Simulation summary

crystal & symmetry & functional & result & expt. \\
\hline
CaBi$_2$ThO$_6$ & P-1 & DFT (r2SCAN) & magnetic moment 0.00 μB/atom & - \\
LaIrSi$_3$ & I4mm & DFT-PBEsol & cell volume per atom 17.8 Å3/atom & volume 17.99 Å³/atom (diffraction) \\
Ni$_2$InGa$_2$ & P-3m1 & DFT (r2SCAN) & formation energy from the elements -0.35 eV per atom & - \\
LiSiS & P-3m1 & r2SCAN, with faces that a learned potential relaxed and DFT didn't & 5 nm particle formation energy from slabs optimized with a machine learning potential rather than DFT -0.815 eV per atom & - \\